{"formula": "CdZnS2 (cadmium zinc sulfide)", "sg": "Cm", "case": "(010) slab, 7.9 Å film", "xc": "HSE06", "calculated lowest direct band-gap energy E_dir [eV]": 3.014}
{"formula": "In3PAs2", "sg": "Imm2", "case": "(100) slab, 8.5 Å film", "xc": "WC", "calculated lowest direct band-gap energy E_dir [eV]": 1.081, "experimental value": "bulk In3PAs2 (alloy, F-43m): band gap = 0.7 eV (0 K, transmission edge and photoluminescence)"}
{"formula": "BaGaAlTe4 (barium gallium aluminum telluride)", "sg": "P4/nbm", "case": "(100) slab, 16.8 Å film", "xc": "r2SCAN", "calculated lowest direct band-gap energy E_dir [eV]": 1.675}
{"formula": "Cs2MgI4 (cesium magnesium iodide)", "sg": "I4/mmm", "xc": "HSE06", "calculated lowest direct band-gap energy E_dir [eV]": 3.831}